Crystal  Space group  Functional  Result  measured
La1 Rh1  P6_3/mmc  r²SCAN  formation energy per atom -0.5 eV/atom  La1 Rh1 (Cmcm): formation enthalpy = -113 kJ/mol (298 K, high temperature calorimetry)
Ba1 Fe1 O3  P-3m1  r2SCAN+U  cell volume per atom 14 Å³/atom  Ba1 Fe1 O3 (R3m): volume = 13.08 Å³/atom (293 K, diffraction)